formula & space group & measured & functional & remark & result \\
\hline
Cd2ZnTe3 & Cc & - & DFT (PBEsol) & - & density 5.837 g/cm3; nearest-neighbor distance averaged over all atoms 2.689 Å; cell length a 7.764 Å; cell parameter along the b axis 13.48 Å; lattice constant c 7.751 Å; β (conventional cell) 109.3 degrees \\
ordered GaTe0.375Se0.375S0.25 & P3m1 & - & PBE+D3(BJ) & doubtful & density 4.980 g/cm3 \\
HfZrTi2S8 & C2/m & - & r2SCAN meta-GGA & - & density 3.991 g/cm3; nearest-neighbor distance averaged over all atoms 2.462 Å; cell length a 12.42 Å; cell parameter along the b axis 7.000 Å; lattice constant c 7.319 Å; β (conventional cell) 125.6 degrees \\
BaCdMn2O6 & P-6m2 & - & DFT (PBE) & - & density 5.780 g/cm3; nearest-neighbor distance averaged over all atoms 2.084 Å; cell length a 5.541 Å; lattice constant c 4.923 Å; mean distance between the cadmium site and the 12 closest atoms 2.893 Å \\
Pb3HfTi2O9 & Cmmm & - & r2SCAN meta-GGA & - & density 8.936 g/cm3; nearest-neighbor distance averaged over all atoms 2.092 Å; cell length a 5.661 Å; cell parameter along the b axis 16.97 Å; lattice constant c 4.023 Å; mean distance between the hafnium site and the 6 closest atoms 2.059 Å \\
normal spinel magnesium orthostannate & - & density = 4.74 g/cm³, a = 8.6 Å (H1_1 (spinel type), diffraction) & DFT (PBE) & - & density 4.721 g/cm3; nearest-neighbor distance averaged over all atoms 2.025 Å; cell length a 8.666 Å; mean distance between the tin site and the 4 closest atoms 1.995 Å \\
SnGe2S3 & I4/mmm & - & DFT (PBE) & - & density 4.547 g/cm3; nearest-neighbor distance averaged over all atoms 2.643 Å; cell length a 3.954 Å; lattice constant c 16.83 Å; mean distance between the sulfur site and the 6 closest atoms 2.799 Å \\
NaCl-type zinc sulfide & - & ZnS (phase not stated): density = 4.079 g/cm³ (300 K) & rev-vdW-DF2 & - & density 4.939 g/cm3; nearest-neighbor distance averaged over all atoms 2.540 Å; cell length a 5.079 Å; mean distance between the zinc site and the 3 closest atoms 2.540 Å \\
ordered In0.5Al0.5P & P-4m2 & - & DFT (PBEsol) & - & density 3.717 g/cm3; nearest-neighbor distance averaged over all atoms 2.420 Å; cell length a 4.007 Å; lattice constant c 5.668 Å; mean distance between the indium site and the 4 closest atoms 2.528 Å \\
Sr2TiSnO6 & Amm2 & - & DFT (PBE) & - & density 5.506 g/cm3; nearest-neighbor distance averaged over all atoms 2.089 Å; cell length a 7.985 Å; cell parameter along the b axis 5.728 Å; lattice constant c 5.773 Å; mean distance between the tin site and the 6 closest atoms 2.047 Å \\
ZrNbAg2 & Amm2 & - & r2SCAN meta-GGA & - & density 8.936 g/cm3; nearest-neighbor distance averaged over all atoms 2.735 Å; cell length a 4.702 Å; cell parameter along the b axis 2.735 Å; lattice constant c 11.56 Å; mean distance between the silver site and the 11 closest atoms 2.928 Å \\
ordered PbSn0.5Ge0.5S3 & Amm2 & - & DFT (PBEsol) & - & density 4.827 g/cm3; nearest-neighbor distance averaged over all atoms 2.390 Å; cell length a 7.382 Å; cell parameter along the b axis 6.972 Å; lattice constant c 10.67 Å; mean distance between the germanium site and the 4 closest atoms 2.239 Å \\
Zn5SeTe4 & C2/m & - & DFT (PBE) & - & density 6.550 g/cm3; nearest-neighbor distance averaged over all atoms 2.733 Å; cell length a 13.53 Å; cell parameter along the b axis 3.978 Å; lattice constant c 9.954 Å; β (conventional cell) 119.8 degrees \\
tin carbide & P63mc & - & DFT (PBEsol) & - & density 6.817 g/cm3; nearest-neighbor distance averaged over all atoms 2.178 Å; cell length a 3.556 Å; lattice constant c 11.63 Å; mean distance between the tin site and the 4 closest atoms 2.179 Å \\
orthorhombic lanthanum yttrium oxide & Pnma & a = 6.086, b = 8.511, c = 5.89 Å (powder, diffraction, on the paper's own axes) & DFT (PBE) & - & density 5.922 g/cm3; nearest-neighbor distance averaged over all atoms 2.286 Å; cell length a 6.105 Å; cell parameter along the b axis 8.586 Å; lattice constant c 5.901 Å; mean distance between the yttrium site and the 6 closest atoms 2.277 Å \\
SrGa2As2 & P21/c & SrGa2As2 (monoclinic, P2/m): density = 5.175 g/cm³ (200 K, X-ray density) & DFT (PBEsol) & - & density 5.308 g/cm3; nearest-neighbor distance averaged over all atoms 2.614 Å; cell length a 7.242 Å; cell parameter along the b axis 9.720 Å; lattice constant c 7.454 Å; β (conventional cell) 116.0 degrees \\
copper sulfate & Pmn21 & CuSO4 (chalcocyanite, Pnma): density = 3.902 g/cm³ (synthetic, from X-ray cell) & DFT (PBEsol) & - & density 4.019 g/cm3; nearest-neighbor distance averaged over all atoms 1.573 Å; cell length a 5.448 Å; cell parameter along the b axis 5.045 Å; lattice constant c 4.798 Å; mean distance between the copper site and the 6 closest atoms 2.105 Å \\
sodium magnesium fluoride & Pm-3m & a = 3.955 Å (perovskite, high-temperature form, above 900 C); NaMgF3 (neighborite, perovskite type, Pcmn, Pnma): density = 3.058 g/cm³ (X-ray density) & DFT (PBEsol) & - & density 2.924 g/cm3; nearest-neighbor distance averaged over all atoms 2.111 Å; cell length a 3.898 Å; mean distance between the sodium site and the 12 closest atoms 2.756 Å \\
delta-vanadium pentoxide & - & a = 11.972, b = 4.702, c = 5.325 Å (powder, X-ray diffraction, on the paper's own axes); V2O5 (Pmmn): density = 3.357 g/cm³ & DFT (PBE) & - & density 4.067 g/cm3; nearest-neighbor distance averaged over all atoms 1.707 Å; cell length a 11.97 Å; cell parameter along the b axis 4.702 Å; lattice constant c 5.425 Å; β (conventional cell) 103.3 degrees \\
rock salt germanium carbide & Fm-3m & - & r2SCAN meta-GGA & - & density 6.851 g/cm3; nearest-neighbor distance averaged over all atoms 2.173 Å; cell length a 4.345 Å; minimum Ge–neighbor distance d_min 2.173 Å \\
V5CN4 & I4/m & - & DFT (PBE) & - & density 6.102 g/cm3; nearest-neighbor distance averaged over all atoms 2.020 Å; cell length a 6.533 Å; lattice constant c 4.116 Å; mean distance between the vanadium site and the 6 closest atoms 2.065 Å \\
lanthanum aluminum germanide & P-6m2 & - & DFT (PBE) & - & density 5.544 g/cm3; nearest-neighbor distance averaged over all atoms 2.776 Å; cell length a 4.327 Å; lattice constant c 4.406 Å; mean distance between the aluminum site and the 3 closest atoms 2.498 Å \\
L21 Ni2MnIn & - & a = 6.07 Å (Cu2MnAl type) & DFT (PBE) & - & density 8.567 g/cm3; nearest-neighbor distance averaged over all atoms 2.624 Å; cell length a 6.061 Å; mean distance between the indium site and the 8 closest atoms 2.624 Å \\
Fe3Ni & P4/mmm & - & DFT (PBEsol) & - & density 8.491 g/cm3; nearest-neighbor distance averaged over all atoms 2.433 Å; cell length a 3.900 Å; lattice constant c 2.908 Å; mean distance between the nickel site and the 8 closest atoms 2.433 Å \\